Relaxed structures from a DFT study of Er on Mo's site in MoSe2 (P63/mmc)

They can include metastable forms and reference structures, such as a clean host or a free molecule. Learned potentials proposed many of the starting structures, and made any amorphous part.

A periodic cell (ErMo37Se76, charge -3), relaxed in r2SCAN+rVV10:
114
Lattice="-11.5687 -8.5875 0 -13.2214 5.725 0 -6.6107 0 -13.0926" pbc="T T T"
Se -16.383 -7.714 -11.547
Se -24.762 -4.78 -11.48
Se -21.459 -4.781 -11.456
Se -14.898 -4.786 -11.456
Se -18.179 -4.603 -11.55
Se -26.39 -1.93 -11.486
Se -23.112 -1.911 -11.479
Se -16.523 -1.855 -11.488
Se -13.245 -1.926 -11.481
Se -9.964 -1.941 -11.486
Se -19.838 -1.85 -11.486
Se -24.808 0.936 -11.479
Se -11.616 0.932 -11.487
Se -8.407 0.871 -11.549
Se -21.494 0.98 -11.479
Se -18.183 0.985 -11.479
Se -14.873 0.956 -11.488
Se -19.834 3.846 -11.456
Se -16.482 3.79 -11.487
Er -18.182 -6.677 -9.819
Mo -14.79 -6.713 -9.819
Mo -26.407 -3.834 -9.819
Mo -23.119 -3.82 -9.82
Mo -13.235 -3.829 -9.819
Mo -19.844 -3.727 -9.82
Mo -16.514 -3.725 -9.819
Mo -24.762 -0.972 -9.819
Mo -11.605 -0.975 -9.819
Mo -8.337 -1.011 -9.82
Mo -21.482 -0.918 -9.819
Mo -18.18 -0.914 -9.82
Mo -14.877 -0.933 -9.82
Mo -23.17 1.896 -9.819
Mo -19.838 1.928 -9.82
Mo -16.507 1.902 -9.819
Mo -13.238 1.898 -9.819
Mo -9.999 1.877 -9.82
Mo -18.109 4.718 -9.819
Se -21.459 -4.781 -8.183
Se -14.898 -4.786 -8.182
Se -11.586 -4.789 -8.159
Se -26.389 -1.93 -8.152
Se -23.111 -1.911 -8.16
Se -16.523 -1.855 -8.151
Se -13.245 -1.925 -8.158
Se -9.964 -1.941 -8.153
Se -19.838 -1.85 -8.153
Se -11.615 0.933 -8.152
Se -21.494 0.98 -8.16
Se -18.183 0.985 -8.16
Se -14.873 0.955 -8.151
Se -19.833 3.846 -8.183
Se -16.482 3.79 -8.152
Se -13.193 3.807 -8.158
Se -16.383 -7.714 -8.091
Se -18.179 -4.602 -8.09
Se -8.407 0.871 -8.089
Se -18.178 -6.679 -4.943
Se -14.871 -6.678 -4.936
Se -11.568 -6.679 -4.928
Se -23.137 -3.814 -4.934
Se -19.836 -3.816 -4.936
Se -16.524 -3.816 -4.938
Se -13.22 -3.818 -4.934
Se -9.918 -3.818 -4.932
Se -21.486 -0.955 -4.932
Se -18.18 -0.954 -4.934
Se -14.872 -0.954 -4.933
Se -11.568 -0.955 -4.935
Se -8.262 -0.957 -4.937
Se -4.958 -0.955 -4.937
Se -19.832 1.909 -4.936
Se -16.527 1.909 -4.933
Se -13.221 1.91 -4.935
Se -9.917 1.912 -4.937
Se -14.874 4.773 -4.934
Mo -13.221 -7.633 -3.268
Mo -21.486 -4.769 -3.27
Mo -18.178 -4.769 -3.279
Mo -14.873 -4.77 -3.273
Mo -11.568 -4.77 -3.267
Mo -8.262 -4.77 -3.274
Mo -23.136 -1.908 -3.267
Mo -19.832 -1.908 -3.272
Mo -16.526 -1.909 -3.274
Mo -13.22 -1.909 -3.272
Mo -9.915 -1.908 -3.273
Mo -6.609 -1.909 -3.272
Mo -18.18 0.955 -3.272
Mo -14.873 0.956 -3.273
Mo -11.568 0.955 -3.275
Mo -8.262 0.954 -3.279
Mo -4.956 0.955 -3.278
Mo -16.526 3.818 -3.273
Mo -13.22 3.817 -3.274
Se -14.876 -6.677 -1.611
Se -11.569 -6.679 -1.603
Se -23.139 -3.818 -1.608
Se -19.83 -3.817 -1.612
Se -16.527 -3.817 -1.612
Se -13.223 -3.816 -1.608
Se -9.913 -3.816 -1.609
Se -6.611 -3.817 -1.61
Se -21.483 -0.952 -1.608
Se -18.178 -0.954 -1.612
Se -14.874 -0.954 -1.613
Se -11.567 -0.953 -1.611
Se -8.262 -0.952 -1.614
Se -4.957 -0.952 -1.612
Se -16.526 1.909 -1.612
Se -13.22 1.909 -1.61
Se -9.914 1.907 -1.614
Se -6.61 1.909 -1.618
Se -14.873 4.77 -1.61

A periodic cell (ErMo37Se76, charge -2, atomic moments summing to 0.8 μB), relaxed in r2SCAN+rVV10:
114
Lattice="-11.5687 -8.5875 0 -13.2214 5.725 0 -6.6107 0 -13.0926" pbc="T T T"
Se -16.357 -7.723 -11.532
Se -24.746 -4.781 -11.48
Se -21.443 -4.785 -11.453
Se -14.887 -4.788 -11.456
Se -18.168 -4.588 -11.527
Se -9.961 -1.952 -11.485
Se -26.366 -1.934 -11.483
Se -23.098 -1.913 -11.479
Se -13.235 -1.931 -11.48
Se -19.831 -1.835 -11.485
Se -16.508 -1.845 -11.486
Se -24.797 0.932 -11.478
Se -11.619 0.927 -11.484
Se -8.41 0.861 -11.528
Se -21.485 0.982 -11.478
Se -18.174 0.987 -11.48
Se -14.862 0.954 -11.489
Se -19.822 3.846 -11.455
Se -16.463 3.78 -11.483
Er -18.163 -6.685 -9.816
Mo -14.772 -6.719 -9.817
Mo -26.389 -3.839 -9.817
Mo -23.101 -3.822 -9.817
Mo -13.227 -3.834 -9.817
Mo -19.827 -3.712 -9.817
Mo -16.504 -3.718 -9.817
Mo -24.745 -0.973 -9.817
Mo -11.598 -0.981 -9.818
Mo -8.335 -1.017 -9.817
Mo -21.475 -0.915 -9.817
Mo -18.169 -0.908 -9.818
Mo -14.861 -0.931 -9.818
Mo -23.161 1.89 -9.817
Mo -19.827 1.931 -9.818
Mo -16.495 1.895 -9.818
Mo -13.231 1.9 -9.818
Mo -9.997 1.864 -9.817
Mo -18.089 4.712 -9.818
Se -21.443 -4.784 -8.181
Se -14.886 -4.788 -8.179
Se -11.575 -4.793 -8.156
Se -9.961 -1.952 -8.15
Se -26.366 -1.934 -8.152
Se -23.097 -1.912 -8.156
Se -13.235 -1.93 -8.155
Se -19.83 -1.835 -8.151
Se -16.508 -1.844 -8.15
Se -11.619 0.927 -8.151
Se -21.484 0.982 -8.157
Se -18.173 0.988 -8.157
Se -19.822 3.846 -8.18
Se -16.462 3.78 -8.152
Se -13.177 3.807 -8.155
Se -16.356 -7.724 -8.102
Se -18.167 -4.587 -8.107
Se -8.411 0.861 -8.105
Se -14.862 0.954 -8.147
Se -18.179 -6.679 -4.941
Se -14.871 -6.679 -4.934
Se -11.568 -6.679 -4.927
Se -23.136 -3.815 -4.932
Se -19.834 -3.815 -4.935
Se -16.524 -3.816 -4.935
Se -13.22 -3.818 -4.931
Se -9.917 -3.818 -4.93
Se -21.486 -0.954 -4.931
Se -18.179 -0.954 -4.934
Se -14.872 -0.954 -4.932
Se -11.568 -0.954 -4.933
Se -8.263 -0.956 -4.935
Se -4.958 -0.956 -4.936
Se -19.832 1.909 -4.935
Se -16.527 1.909 -4.932
Se -13.221 1.909 -4.932
Se -9.918 1.911 -4.935
Se -14.874 4.773 -4.932
Mo -13.221 -7.633 -3.267
Mo -21.485 -4.769 -3.271
Mo -18.178 -4.769 -3.277
Mo -14.873 -4.77 -3.272
Mo -11.568 -4.77 -3.266
Mo -8.262 -4.77 -3.272
Mo -23.136 -1.908 -3.267
Mo -19.831 -1.907 -3.272
Mo -16.525 -1.908 -3.273
Mo -13.22 -1.908 -3.271
Mo -9.915 -1.908 -3.272
Mo -6.61 -1.909 -3.272
Mo -18.179 0.955 -3.273
Mo -14.873 0.955 -3.272
Mo -11.569 0.955 -3.272
Mo -8.263 0.954 -3.278
Mo -4.957 0.954 -3.277
Mo -16.526 3.817 -3.272
Mo -13.22 3.818 -3.272
Se -14.877 -6.679 -1.611
Se -11.569 -6.679 -1.603
Se -23.138 -3.818 -1.608
Se -19.831 -3.817 -1.613
Se -16.527 -3.817 -1.612
Se -13.223 -3.816 -1.608
Se -9.913 -3.815 -1.609
Se -6.61 -3.817 -1.61
Se -21.482 -0.952 -1.609
Se -18.178 -0.954 -1.612
Se -14.874 -0.954 -1.612
Se -11.568 -0.954 -1.611
Se -8.262 -0.952 -1.614
Se -4.958 -0.953 -1.613
Se -16.527 1.909 -1.612
Se -13.221 1.91 -1.61
Se -9.914 1.908 -1.614
Se -6.611 1.909 -1.618
Se -14.874 4.769 -1.609

A periodic cell (ErMo17Se36, charge +1), relaxed in HSE06 with forces of up to 0.24 eV/Å left:
54
Lattice="9.916 0 0 4.958 8.5875 0 0 0 13.0926" pbc="T T T"
Se 8.302 6.672 1.544
Se 1.843 0.826 1.592
Se 4.981 0.932 1.591
Se 8.115 0.868 1.57
Se 6.599 3.819 1.644
Se 9.911 4.029 1.579
Se 11.54 6.715 1.592
Se 3.255 3.787 1.68
Se 4.962 6.711 1.666
Mo 3.428 1.812 3.278
Mo 6.538 1.891 3.271
Er 9.902 1.904 3.276
Mo 4.942 4.772 3.273
Mo 8.194 4.879 3.273
Mo 11.52 4.92 3.273
Mo 6.763 7.5 3.273
Mo 9.899 7.63 3.273
Mo 13.129 7.594 3.275
Se 3.256 3.789 4.869
Se 6.599 3.818 4.903
Se 4.962 6.71 4.88
Se 1.842 0.827 4.958
Se 4.987 0.931 4.958
Se 8.114 0.865 4.979
Se 9.911 4.033 4.97
Se 8.302 6.669 5.003
Se 11.54 6.714 4.954
Se 3.308 1.907 8.185
Se 6.611 1.91 8.187
Se 9.918 1.907 8.183
Se 4.955 4.771 8.184
Se 8.262 4.769 8.188
Se 11.571 4.771 8.185
Se 6.612 7.633 8.189
Se 9.919 7.636 8.188
Se 13.222 7.633 8.186
Mo 1.659 0.959 9.821
Mo 4.963 0.96 9.821
Mo 8.269 0.959 9.82
Mo 3.309 3.821 9.82
Mo 6.612 3.822 9.821
Mo 9.922 3.82 9.818
Mo 4.961 6.683 9.819
Mo 8.268 6.684 9.82
Mo 11.574 6.683 9.82
Se 3.306 1.911 11.456
Se 6.611 1.911 11.454
Se 9.918 1.909 11.457
Se 4.954 4.772 11.456
Se 8.264 4.77 11.45
Se 11.569 4.773 11.454
Se 6.61 7.633 11.453
Se 9.919 7.635 11.453
Se 13.221 7.634 11.454

A periodic cell (ErMo17Se36, charge +1), relaxed in HSE06 with forces of up to 0.12 eV/Å left:
54
Lattice="9.916 0 0 4.958 8.5875 0 0 0 13.0926" pbc="T T T"
Se 1.815 0.849 1.57
Se 4.966 0.929 1.6
Se 8.12 0.869 1.567
Se 9.911 4.011 1.572
Se 8.286 6.696 1.586
Se 11.553 6.702 1.594
Se 3.275 3.796 1.669
Se 6.622 3.809 1.66
Se 4.958 6.686 1.656
Mo 3.39 1.84 3.277
Mo 6.53 1.863 3.273
Er 9.915 1.905 3.274
Mo 4.948 4.762 3.276
Mo 8.254 4.885 3.274
Mo 11.549 4.884 3.274
Mo 6.689 7.56 3.272
Mo 9.915 7.629 3.274
Mo 13.147 7.579 3.273
Se 4.965 0.93 4.948
Se 3.272 3.802 4.882
Se 6.624 3.812 4.887
Se 4.957 6.689 4.893
Se 1.814 0.85 4.978
Se 8.118 0.871 4.98
Se 9.911 4.011 4.975
Se 8.286 6.697 4.963
Se 11.552 6.706 4.954
Se 3.307 1.908 8.188
Se 6.61 1.908 8.188
Se 9.917 1.908 8.185
Se 4.956 4.769 8.186
Se 8.263 4.769 8.188
Se 11.569 4.77 8.186
Se 6.61 7.633 8.189
Se 9.916 7.636 8.19
Se 13.223 7.634 8.187
Mo 1.657 0.959 9.82
Mo 4.963 0.961 9.821
Mo 8.27 0.959 9.82
Mo 3.31 3.821 9.82
Mo 6.614 3.821 9.82
Mo 9.921 3.823 9.819
Mo 4.962 6.683 9.82
Mo 8.268 6.683 9.819
Mo 11.574 6.683 9.819
Se 3.305 1.909 11.454
Se 6.612 1.91 11.454
Se 9.917 1.91 11.454
Se 4.956 4.771 11.454
Se 8.262 4.771 11.451
Se 11.569 4.773 11.452
Se 6.61 7.633 11.451
Se 9.917 7.633 11.45
Se 13.221 7.634 11.452

A periodic cell (ErMo17Se36, charge -1), relaxed in HSE06 with forces of up to 0.13 eV/Å left:
54
Lattice="9.916 0 0 4.958 8.5875 0 0 0 13.0926" pbc="T T T"
Se 1.812 0.861 1.556
Se 4.972 0.935 1.597
Se 8.128 0.879 1.565
Se 9.915 4.007 1.56
Se 8.282 6.696 1.593
Se 11.557 6.709 1.599
Se 3.273 3.8 1.672
Se 6.622 3.812 1.658
Se 4.957 6.688 1.653
Mo 3.391 1.833 3.27
Mo 6.545 1.872 3.27
Er 9.926 1.908 3.269
Mo 4.953 4.766 3.27
Mo 8.244 4.871 3.27
Mo 11.546 4.886 3.27
Mo 6.675 7.565 3.269
Mo 9.914 7.636 3.27
Mo 13.166 7.594 3.27
Se 4.972 0.933 4.943
Se 3.273 3.8 4.868
Se 6.622 3.811 4.882
Se 4.957 6.688 4.886
Se 8.282 6.695 4.947
Se 11.558 6.708 4.941
Se 1.813 0.86 4.983
Se 8.129 0.877 4.974
Se 9.915 4.006 4.981
Se 3.307 1.909 8.179
Se 6.611 1.91 8.18
Se 9.917 1.909 8.178
Se 4.957 4.771 8.177
Se 8.262 4.771 8.18
Se 11.57 4.771 8.179
Se 6.609 7.633 8.181
Se 9.916 7.635 8.181
Se 13.223 7.634 8.179
Mo 1.657 0.958 9.816
Mo 4.962 0.959 9.816
Mo 8.268 0.959 9.816
Mo 3.31 3.821 9.816
Mo 6.612 3.821 9.816
Mo 9.92 3.821 9.816
Mo 4.961 6.681 9.816
Mo 8.266 6.683 9.816
Mo 11.574 6.683 9.815
Se 3.306 1.909 11.453
Se 6.612 1.909 11.453
Se 9.917 1.909 11.454
Se 4.957 4.77 11.455
Se 8.262 4.771 11.451
Se 11.57 4.772 11.452
Se 6.609 7.632 11.452
Se 9.917 7.633 11.451
Se 13.223 7.633 11.452

A periodic cell (ErMo17Se36, charge -2, net moment 1 μB), relaxed in HSE06 with forces of up to 0.16 eV/Å left:
54
Lattice="9.916 0 0 4.958 8.5875 0 0 0 13.0926" pbc="T T T"
Se 1.805 0.869 1.551
Se 4.956 0.946 1.616
Se 8.129 0.872 1.567
Se 9.924 3.981 1.566
Se 8.294 6.7 1.607
Se 11.566 6.68 1.618
Se 3.319 3.818 1.654
Se 6.648 3.81 1.662
Se 4.973 6.697 1.656
Mo 3.361 1.891 3.272
Mo 6.546 1.867 3.272
Er 9.941 1.891 3.274
Mo 4.982 4.773 3.272
Mo 11.589 4.82 3.272
Mo 8.28 4.867 3.272
Mo 6.682 7.582 3.272
Mo 9.921 7.63 3.272
Mo 13.176 7.586 3.272
Se 4.956 0.944 4.927
Se 3.319 3.818 4.889
Se 6.648 3.809 4.881
Se 4.974 6.696 4.888
Se 8.294 6.699 4.936
Se 11.568 6.679 4.925
Se 1.807 0.867 4.993
Se 8.128 0.869 4.978
Se 9.924 3.982 4.98
Se 3.306 1.911 8.176
Se 6.61 1.91 8.177
Se 9.916 1.91 8.175
Se 4.959 4.773 8.174
Se 8.262 4.772 8.177
Se 11.569 4.772 8.176
Se 6.61 7.634 8.177
Se 9.916 7.636 8.177
Se 13.222 7.635 8.176
Mo 1.657 0.959 9.815
Mo 4.961 0.96 9.816
Mo 8.267 0.959 9.815
Mo 3.31 3.822 9.815
Mo 6.613 3.821 9.815
Mo 9.92 3.822 9.815
Mo 4.962 6.682 9.815
Mo 8.266 6.683 9.815
Mo 11.573 6.683 9.814
Se 3.305 1.91 11.454
Se 6.611 1.909 11.454
Se 9.917 1.909 11.455
Se 4.959 4.772 11.456
Se 8.262 4.772 11.453
Se 11.57 4.772 11.453
Se 6.61 7.634 11.453
Se 9.917 7.634 11.453
Se 13.222 7.634 11.453

A periodic cell (ErMo17Se36, charge -3), relaxed in HSE06:
54
Lattice="9.916 0 0 4.958 8.5875 0 0 0 13.0926" pbc="T T T"
Se 1.788 0.882 1.546
Se 8.132 0.882 1.544
Se 9.919 3.973 1.546
Se 4.963 0.947 1.609
Se 8.276 6.689 1.63
Se 11.562 6.692 1.613
Se 3.296 3.813 1.659
Se 6.622 3.816 1.654
Se 4.962 6.694 1.656
Mo 3.361 1.875 3.27
Mo 6.548 1.885 3.269
Er 9.908 1.901 3.269
Mo 4.959 4.773 3.27
Mo 8.263 4.822 3.269
Mo 11.565 4.834 3.269
Mo 6.655 7.606 3.271
Mo 9.919 7.637 3.27
Mo 13.171 7.594 3.271
Se 4.964 0.946 4.931
Se 3.296 3.814 4.881
Se 6.623 3.816 4.883
Se 4.962 6.693 4.886
Se 8.277 6.688 4.909
Se 11.562 6.69 4.927
Se 1.788 0.882 4.994
Se 8.133 0.88 4.995
Se 9.919 3.971 4.993
Se 3.307 1.909 8.175
Se 6.611 1.909 8.176
Se 9.917 1.91 8.173
Se 4.958 4.772 8.171
Se 8.263 4.771 8.176
Se 11.57 4.771 8.175
Se 6.609 7.633 8.175
Se 9.916 7.635 8.176
Se 13.223 7.636 8.174
Mo 1.657 0.958 9.815
Mo 4.962 0.959 9.817
Mo 8.268 0.959 9.816
Mo 3.311 3.821 9.816
Mo 6.612 3.821 9.816
Mo 9.92 3.822 9.817
Mo 4.961 6.68 9.816
Mo 8.265 6.682 9.816
Mo 11.574 6.683 9.815
Se 3.306 1.909 11.457
Se 6.613 1.909 11.458
Se 9.918 1.909 11.459
Se 4.959 4.771 11.461
Se 8.262 4.771 11.456
Se 11.571 4.772 11.456
Se 6.61 7.633 11.456
Se 9.917 7.633 11.456
Se 13.223 7.634 11.456

A periodic cell (ErMo17Se36, charge -1), relaxed in HSE06:
54
Lattice="9.916 0 0 4.958 8.5875 0 0 0 13.0926" pbc="T T T"
Se 1.804 0.862 1.577
Se 4.949 0.949 1.623
Se 8.1 0.861 1.563
Se 3.312 3.824 1.648
Se 9.912 3.995 1.582
Se 8.291 6.692 1.602
Se 11.551 6.677 1.618
Se 6.632 3.814 1.653
Se 4.963 6.709 1.655
Mo 3.35 1.896 3.269
Mo 6.54 1.885 3.271
Er 9.897 1.892 3.268
Mo 4.971 4.783 3.27
Mo 11.578 4.822 3.271
Mo 8.261 4.863 3.271
Mo 6.695 7.583 3.268
Mo 9.91 7.628 3.27
Mo 13.154 7.581 3.269
Se 4.948 0.947 4.917
Se 3.312 3.823 4.892
Se 6.631 3.813 4.887
Se 4.964 6.709 4.884
Se 8.29 6.693 4.938
Se 11.553 6.677 4.922
Se 1.803 0.861 4.959
Se 8.102 0.86 4.975
Se 9.912 3.991 4.96
Se 3.307 1.909 8.179
Se 6.611 1.909 8.179
Se 9.917 1.909 8.178
Se 4.959 4.772 8.178
Se 8.263 4.771 8.18
Se 11.57 4.771 8.178
Se 6.611 7.634 8.181
Se 9.918 7.636 8.179
Se 13.222 7.633 8.179
Mo 1.657 0.958 9.817
Mo 4.962 0.96 9.816
Mo 8.267 0.958 9.816
Mo 3.31 3.821 9.816
Mo 6.614 3.821 9.816
Mo 9.921 3.821 9.816
Mo 4.962 6.683 9.816
Mo 8.268 6.683 9.816
Mo 11.574 6.683 9.816
Se 3.306 1.909 11.454
Se 6.611 1.909 11.454
Se 9.916 1.909 11.454
Se 4.959 4.772 11.454
Se 8.263 4.772 11.451
Se 11.57 4.772 11.453
Se 6.611 7.633 11.453
Se 9.919 7.635 11.453
Se 13.222 7.633 11.453

A periodic cell (ErMo17Se36, charge +1, net moment 2 μB), relaxed in HSE06:
54
Lattice="9.916 0 0 4.958 8.5875 0 0 0 13.0926" pbc="T T T"
Se 1.812 0.859 1.561
Se 4.964 0.933 1.6
Se 8.121 0.871 1.559
Se 9.914 4.003 1.56
Se 8.289 6.696 1.595
Se 11.554 6.697 1.599
Se 3.288 3.807 1.658
Se 6.628 3.81 1.659
Se 4.961 6.697 1.661
Mo 3.379 1.855 3.272
Mo 6.531 1.859 3.27
Er 9.913 1.906 3.271
Mo 4.951 4.766 3.272
Mo 8.264 4.869 3.271
Mo 11.559 4.864 3.271
Mo 6.696 7.584 3.273
Mo 9.916 7.634 3.272
Mo 13.137 7.588 3.274
Se 4.963 0.937 4.943
Se 3.287 3.81 4.884
Se 6.628 3.813 4.883
Se 4.96 6.699 4.883
Se 8.288 6.697 4.948
Se 11.551 6.699 4.944
Se 1.808 0.863 4.983
Se 8.12 0.874 4.983
Se 9.913 4.008 4.98
Se 3.306 1.906 8.183
Se 6.611 1.907 8.182
Se 9.917 1.907 8.181
Se 4.958 4.77 8.181
Se 8.263 4.769 8.182
Se 11.57 4.77 8.181
Se 6.611 7.633 8.184
Se 9.917 7.634 8.183
Se 13.222 7.633 8.182
Mo 1.658 0.96 9.816
Mo 4.963 0.959 9.815
Mo 8.268 0.959 9.814
Mo 3.31 3.821 9.814
Mo 6.616 3.821 9.814
Mo 9.922 3.822 9.812
Mo 4.963 6.684 9.814
Mo 8.268 6.684 9.814
Mo 11.574 6.684 9.813
Se 3.305 1.91 11.448
Se 6.61 1.909 11.447
Se 9.915 1.91 11.448
Se 4.957 4.771 11.447
Se 8.264 4.772 11.445
Se 11.567 4.773 11.446
Se 6.609 7.634 11.447
Se 9.916 7.634 11.446
Se 13.22 7.634 11.446

A periodic cell (ErMo17Se36, net moment 1 μB), relaxed in HSE06:
54
Lattice="9.916 0 0 4.958 8.5875 0 0 0 13.0926" pbc="T T T"
Se 1.819 0.853 1.56
Se 4.965 0.938 1.599
Se 8.122 0.873 1.56
Se 9.907 4.006 1.565
Se 8.291 6.693 1.583
Se 11.547 6.696 1.599
Se 3.284 3.808 1.657
Se 6.622 3.817 1.653
Se 4.96 6.704 1.659
Mo 3.384 1.857 3.27
Mo 6.536 1.873 3.27
Er 9.924 1.9 3.27
Mo 4.954 4.773 3.27
Mo 8.252 4.872 3.271
Mo 11.553 4.863 3.27
Mo 6.708 7.567 3.269
Mo 9.911 7.632 3.27
Mo 13.138 7.591 3.27
Se 4.966 0.936 4.941
Se 3.284 3.807 4.883
Se 6.622 3.816 4.887
Se 4.961 6.703 4.881
Se 11.547 6.695 4.941
Se 1.82 0.852 4.979
Se 8.123 0.871 4.979
Se 9.907 4.004 4.976
Se 8.291 6.692 4.957
Se 3.306 1.909 8.181
Se 6.611 1.91 8.181
Se 9.917 1.909 8.179
Se 4.957 4.771 8.178
Se 8.262 4.771 8.181
Se 11.57 4.771 8.18
Se 6.61 7.633 8.182
Se 9.917 7.635 8.182
Se 13.222 7.634 8.181
Mo 1.657 0.958 9.816
Mo 4.962 0.96 9.816
Mo 8.268 0.959 9.816
Mo 3.31 3.821 9.816
Mo 6.612 3.821 9.816
Mo 9.92 3.821 9.815
Mo 4.961 6.682 9.816
Mo 8.267 6.683 9.816
Mo 11.574 6.683 9.816
Se 8.263 4.771 11.449
Se 9.918 7.634 11.45
Se 3.306 1.91 11.452
Se 6.611 1.91 11.451
Se 9.917 1.909 11.453
Se 4.957 4.771 11.453
Se 11.569 4.772 11.451
Se 6.61 7.633 11.45
Se 13.222 7.634 11.451

A periodic cell (ErMo17Se36, charge +1), relaxed in DD-RSH-CAM with forces of up to 0.23 eV/Å left:
54
Lattice="9.916 0 0 4.958 8.5875 0 0 0 13.0926" pbc="T T T"
Se 8.294 6.683 1.54
Se 1.847 0.827 1.583
Se 4.978 0.928 1.583
Se 8.113 0.867 1.568
Se 6.611 3.814 1.649
Se 9.909 4.039 1.573
Se 11.542 6.717 1.589
Se 3.253 3.784 1.68
Se 4.96 6.7 1.663
Mo 3.429 1.803 3.278
Mo 6.53 1.876 3.27
Er 9.913 1.907 3.275
Mo 4.947 4.764 3.273
Mo 8.2 4.904 3.273
Mo 11.527 4.925 3.273
Mo 6.746 7.503 3.274
Mo 9.896 7.631 3.274
Mo 13.137 7.588 3.277
Se 3.253 3.788 4.869
Se 6.611 3.814 4.898
Se 4.96 6.7 4.886
Se 1.845 0.828 4.968
Se 4.982 0.928 4.966
Se 8.113 0.865 4.981
Se 9.909 4.042 4.974
Se 8.296 6.679 5.008
Se 11.541 6.717 4.958
Se 3.307 1.906 8.184
Se 6.611 1.909 8.186
Se 9.918 1.907 8.182
Se 4.954 4.769 8.183
Se 8.261 4.768 8.187
Se 11.571 4.77 8.183
Se 6.611 7.633 8.189
Se 9.919 7.636 8.188
Se 13.222 7.633 8.185
Mo 1.658 0.959 9.821
Mo 4.962 0.961 9.821
Mo 8.27 0.96 9.82
Mo 3.309 3.821 9.819
Mo 6.612 3.821 9.821
Mo 9.922 3.82 9.818
Mo 4.96 6.682 9.818
Mo 8.268 6.684 9.82
Mo 11.575 6.682 9.819
Se 8.264 4.77 11.45
Se 3.306 1.911 11.457
Se 6.61 1.91 11.454
Se 9.917 1.91 11.458
Se 4.953 4.771 11.457
Se 11.568 4.773 11.455
Se 6.609 7.633 11.453
Se 9.92 7.635 11.452
Se 13.221 7.633 11.454

A periodic cell (ErMo17Se36, charge +1), relaxed in DD-RSH-CAM:
54
Lattice="9.916 0 0 4.958 8.5875 0 0 0 13.0926" pbc="T T T"
Se 1.816 0.845 1.563
Se 4.963 0.93 1.603
Se 8.113 0.864 1.561
Se 9.909 4.015 1.567
Se 8.289 6.696 1.585
Se 11.553 6.696 1.595
Se 3.282 3.8 1.667
Se 6.625 3.808 1.661
Se 4.959 6.688 1.656
Mo 3.384 1.848 3.276
Mo 6.531 1.861 3.274
Er 9.914 1.905 3.273
Mo 4.95 4.763 3.277
Mo 8.254 4.886 3.275
Mo 11.551 4.877 3.276
Mo 6.693 7.561 3.271
Mo 9.914 7.626 3.275
Mo 13.145 7.58 3.273
Se 4.961 0.932 4.945
Se 3.278 3.806 4.885
Se 6.625 3.811 4.888
Se 4.959 6.694 4.893
Se 1.815 0.848 4.984
Se 8.111 0.868 4.985
Se 9.908 4.014 4.981
Se 8.288 6.698 4.963
Se 11.552 6.702 4.953
Se 3.307 1.908 8.187
Se 6.61 1.908 8.187
Se 9.917 1.908 8.185
Se 4.957 4.769 8.186
Se 8.263 4.769 8.187
Se 11.568 4.77 8.185
Se 6.609 7.633 8.188
Se 9.916 7.636 8.189
Se 13.223 7.633 8.187
Mo 1.658 0.959 9.82
Mo 4.963 0.961 9.821
Mo 8.27 0.959 9.819
Mo 3.31 3.821 9.82
Mo 6.614 3.821 9.82
Mo 9.921 3.823 9.819
Mo 4.963 6.683 9.82
Mo 8.268 6.682 9.819
Mo 11.574 6.683 9.818
Se 3.304 1.909 11.455
Se 6.612 1.909 11.454
Se 9.916 1.909 11.455
Se 4.957 4.771 11.454
Se 8.262 4.771 11.451
Se 11.569 4.772 11.453
Se 6.61 7.633 11.452
Se 9.917 7.633 11.451
Se 13.221 7.634 11.452

A periodic cell (ErMo17Se36, charge -1), relaxed in DD-RSH-CAM with forces of up to 0.10 eV/Å left:
54
Lattice="9.916 0 0 4.958 8.5875 0 0 0 13.0926" pbc="T T T"
Se 1.818 0.857 1.548
Se 4.973 0.935 1.596
Se 8.125 0.877 1.557
Se 9.914 4.014 1.553
Se 8.282 6.695 1.591
Se 11.557 6.71 1.598
Se 3.272 3.8 1.672
Se 6.622 3.812 1.657
Se 4.957 6.689 1.654
Mo 3.39 1.831 3.27
Mo 6.547 1.871 3.27
Er 9.927 1.91 3.269
Mo 4.952 4.766 3.27
Mo 8.244 4.87 3.27
Mo 11.544 4.886 3.27
Mo 6.677 7.566 3.269
Mo 9.913 7.635 3.27
Mo 13.165 7.596 3.27
Se 4.974 0.933 4.944
Se 3.272 3.8 4.868
Se 6.622 3.811 4.883
Se 4.957 6.689 4.886
Se 8.282 6.695 4.949
Se 11.558 6.709 4.942
Se 1.819 0.856 4.99
Se 8.126 0.875 4.982
Se 9.914 4.013 4.988
Se 3.306 1.909 8.178
Se 6.611 1.909 8.179
Se 9.917 1.909 8.177
Se 4.957 4.77 8.175
Se 8.261 4.771 8.179
Se 11.57 4.771 8.178
Se 6.609 7.633 8.18
Se 9.916 7.635 8.18
Se 13.222 7.634 8.178
Mo 1.657 0.958 9.816
Mo 4.962 0.96 9.816
Mo 8.268 0.959 9.816
Mo 3.31 3.821 9.816
Mo 6.612 3.821 9.816
Mo 9.92 3.821 9.816
Mo 4.961 6.681 9.816
Mo 8.266 6.683 9.816
Mo 11.574 6.683 9.815
Se 3.306 1.909 11.454
Se 6.612 1.909 11.454
Se 9.917 1.909 11.455
Se 4.957 4.77 11.456
Se 8.262 4.77 11.452
Se 11.57 4.771 11.453
Se 6.609 7.632 11.453
Se 9.917 7.633 11.452
Se 13.223 7.633 11.453
